AgLiTaNbO6 (R3), +1% uniaxial strain along [0001] by GGA-PBE => strain-induced change in total energy 0.514 meV atom⁻¹, uniaxial stress (tension positive) 1.599 GPa
TaTeF2 (P4/mmm) by WC (remark: without LO-TO splitting) => highest optical phonon frequency at Γ 550 cm^-1
Co6PtNi (P-6m2) by EAM (force field) => C44 66.74 GPa, Poisson's ratio (Voigt–Reuss–Hill average) 0.349, v_L (polycrystal) 5.059 km s⁻¹, isotropic aggregate V_S 2.433 km s⁻¹, elastic Debye temperature θ_D 362.3 K
ZrNb4C2N3 (R3m), -1.6% biaxial strain in the (0001) plane by PET-MAD-S 1.6 (machine-learned potential) => strain-induced change in total energy 6.187 meV atom⁻¹, mean biaxial stress (tension positive) -5.033 GPa
cubic K2ReBr6 (Fm-3m) by AM05 (remark: not the ground state) => total magnetic moment per atom 0.3 μB/atom
orthorhombic Hf2ZrGeO8 (C222) by r²SCAN => V/N 13 A^3/atom
monoclinic Nb4CN3 (Pm), -1.5% biaxial strain in the (100) plane by GGA-PBE => DOS near E_F (about ±0.2 eV) 0.448 states/eV per atom, strain-induced change in total energy 3.450 meV atom⁻¹, mean biaxial stress (tension positive) -2.796 GPa
monoclinic ordered Sn1.5Ge3.5C (Cm) by r²SCAN => length of lattice vector a 14.42 Å, b 3.883 Å, lattice parameter c 9.545 Å, crystal density 5.745 g/cm^3, mean nearest-neighbour (NN) spacing 2.287 Å, conventional unit-cell parameter β 106.0 degrees
hexagonal PbGe2 (P-6m2), on the lattice of SnGe2 by GGA-PBE => mean nearest-neighbour (NN) spacing 2.545 Å, average Pb-site bond length (4 nearest neighbors) 2.705 Å
rhombohedral ordered GaP0.25As0.75 (R3m), -0.5% biaxial strain in the (0001) plane by PBE0 => theoretical VBM–CBM gap 2.0 eV; vs measured: GaP0.25As0.75 (alloy, F-43m): band gap = 1.72 eV (film, photoluminescence)
trigonal ordered AlSb0.75As0.25 (P3m1) by SCAN => theoretical lowest direct bandgap 0.522 eV
ZrTi2VSi4 (Pmmm), at 12 GPa by revPBE => DOS near E_F (about ±0.2 eV) 0.575 states/eV per atom
monoclinic ZrMoSe2Te2 (Pm), on the lattice of TiMoSe2Te2 by revTPSS => theoretical VBM–CBM gap 0.0 eV
trigonal platinum disulfide (P-3m1) by PBE+D3(BJ) => crystal density 8.315 g/cm^3, mean nearest-neighbour (NN) spacing 2.392 Å, length of lattice vector a 3.579 Å, lattice parameter c 4.665 Å, shortest distance between platinum and a neighbouring atom 2.392 Å; vs measured: density = 7.66 g/cm³ (298 K), a = 3.543, c = 5.039 Å (Cd(OH)2 type, 293 K, X-ray powder diffraction)
AgCrS2 (R3m), -2% biaxial strain in the (0001) plane by GGA-PBEsol => strain perpendicular to the (0001) plane 1.619 %
trigonal WNb2 (P-3m1), +0.5% biaxial strain in the (0001) plane by GGA-PBE (remark: doubtful) => avg. Fermi velocity v_F 4.725 10⁵ m/s
Y5GaN6 (P-6m2) by GGA-PBEsol => softest optical mode frequency at q = 0 (negative if unstable) 17.70 cm^-1
tetragonal Ba2ZrSnO6 (P4/mmm), -2% uniaxial strain along [001] by GGA-PBE => hole effective mass m_h* harmonically averaged over directions 1.134 mₑ
tetragonal BaSr2Ru3O9 (P4/mmm), +1.6% biaxial strain in the (100) plane, other dimensions held by GGA-PBEsol => DOS near E_F (about ±0.4 eV) 0.584 states/eV per atom, spin polarization near E_F -0.23 %, maximum local spin moment 1.395 μ_B, strain-induced change in total energy 6.715 meV atom⁻¹, mean biaxial stress (tension positive) 5.569 GPa
Al4TeSe2S, nanosheet, +6% biaxial strain in its plane by PBE+D3(BJ) (remark: doubtful) => valence band maximum below the vacuum level 5.5 eV
monoclinic VTi3Si2Ge2 (Pm), +1.2% biaxial strain in the (010) plane by SevenNet-0 (machine-learned potential) => strain-induced change in total energy 1.801 meV atom⁻¹, mean biaxial stress (tension positive) 1.540 GPa
Ni2Cu3 (C2/m), -3% uniaxial strain along [100] by LDA => theoretical VBM–CBM gap 0.0 eV
YInAlP3 (I4mm) by GGA-PBEsol => enthalpy of formation -0.6 eV atom⁻¹
rhombohedral GaAlNP (R3m) by rev-vdW-DF2 => enthalpy of formation -0.5 eV atom⁻¹
trigonal GaB2N2P (P3m1) by TASK => theoretical lowest direct bandgap 1.717 eV
In2YAlN4 (I-4) by MACE-MPA-0 (machine-learned potential) => enthalpy of formation -0.7 eV atom⁻¹
monoclinic nickel diphosphide, +1.6% biaxial strain in the (100) plane by PW91 (remark: doubtful: the k-points may have missed a band edge, or a crossing of bands) => hole effective mass m_h* harmonically averaged over directions 0.250 mₑ
LaScAl2O6 (Imm2) by HSE => theoretical lowest direct bandgap 5.501 eV
CuAu-ordered Al0.5Ga0.5As (P-4m2), -3% biaxial strain in the (110) plane by SevenNet-0+D3(BJ) (machine-learned potential) => V/N 22 A^3/atom
rhombohedral ordered HgTe0.5S0.5 (R-3m) by PET-OMat-S (machine-learned potential) => arithmetic mean of the Voigt and Reuss shear moduli 13.40 GPa, aggregate Young's modulus Y (VRH) 37.00 GPa, C11 68.26 GPa, C12 41.70 GPa, C13 44.85 GPa, C33 65.84 GPa
tetragonal ordered Sn0.5Si0.5O2 (I41md), +0.5% uniaxial strain along [001] by GGA-PBE => average lateral strain -0.194 %
cubic ZnCdSc4O8 (F-43m) by MACE-MPA-0 (machine-learned potential) (remark: without LO-TO splitting) => highest optical phonon frequency at Γ 622 cm^-1